Calculated properties

AgScTe2 [No. 10] | LAK | calculated smallest direct gap 1.098 eV
Sr2Zr2Sb2OF2 [I4/mmm], (100) surface, 4.3 Å film | hybrid DFT (HSE06) | calculated smallest direct gap 0.363 eV
HfZrS2Te2 [Cm] | HISS | calculated smallest direct gap 0.928 eV
Sc2KRbAs2O(100) [No. 107], slab thickness = 8.7 Å | r2SCAN+D3(BJ)-ATM | calculated smallest direct gap 0.365 eV
Rb2MgHF3 [Immm], (100) surface, 10.1 Å film | DFT (r2SCAN) | calculated smallest direct gap 4.406 eV
ThOPo [No. 129], 2D sheet, 1-layer | optPBE-vdW | calculated smallest direct gap 0.806 eV
ordered BiSbS1.5Te1.5 [No. 6], 2D sheet, 1-layer | r2SCAN+D3(BJ) | calculated smallest direct gap 1.216 eV
Pb3CdSnTe5 [Cm] | r2SCAN+SOC | calculated smallest direct gap 0.256 eV
ordered Cd0.5Zn0.5S, (110) slab, ~10 Å slab cut parallel to the {21-30} planes of the hexagonal parent structure | HISS | calculated smallest direct gap 3.230 eV
hexagonal Be3N2(10-10), slab thickness = 7.4 Å | hybrid DFT (HSE06) | calculated smallest direct gap 4.018 eV; vs experiment: Be3N2 (Ia-3): band gap 3.8 eV (film, ellipsometry)
Na2KSb [No. 225] | HISS | calculated smallest direct gap 1.829 eV; vs experiment: band gap 1.0 eV (cubic, p-type photocathode)
TaAsO5 [P4/n], (100) surface, 16.6 Å film | hybrid DFT (HSE06) | calculated smallest direct gap 4.477 eV
PbSe(10-10) [No. 194], slab thickness = 10.9 Å | DFT-PBEsol (remark: doubtful: the gap is so narrow that the bands may be crossed or inverted) | calculated smallest direct gap 0.078 eV; vs experiment: bulk PbSe (rocksalt, Fm-3m): smallest direct gap 0.29 eV (300 K, direct)
MgSiPAs(010) [No. 9], slab thickness = 12.4 Å | SCAN | calculated smallest direct gap 1.270 eV
Cd4ZnS3Se2 [Cm], (010) surface, 8.2 Å film | HSE03 | calculated smallest direct gap 2.409 eV
In2Tl3I5(110) [No. 12], slab thickness = 9.2 Å | hybrid DFT (HSE06) | calculated smallest direct gap 2.813 eV
AlCdCuS3(010) [No. 8], slab thickness = 5.7 Å | DFT-PBEsol | calculated smallest direct gap 1.175 eV
RhAsTe [No. 29] | HSEsol | calculated smallest direct gap 1.435 eV
BaLaCuS3 [P21/m], (010) surface, 8.1 Å film | hybrid DFT (HSE06) | calculated smallest direct gap 2.564 eV
Cs2RbScF6, (110) film, about 13 Å thick (on the ordered crystal's own axes), with H for the outermost F | HISS+SOC | calculated smallest direct gap 4.536 eV
tetragonal TcCsO4(001), slab thickness = 13.9 Å | HSE12s | calculated smallest direct gap 5.395 eV
SnHgS(11-20) [No. 156], slab thickness = 7.9 Å | HSE12 | calculated smallest direct gap 1.867 eV
HfO2 [Pbcn], (001) surface, 10.4 Å film | DFT-PBEsol | calculated smallest direct gap 3.685 eV; vs experiment: bulk HfO2 (monoclinic, P21/c): smallest direct gap 5.61 eV (powder, 300 K, diffuse reflectance)
MgHg4STe4 [I-4m2], (100) surface, 9.1 Å film | SG4 | calculated smallest direct gap 0.642 eV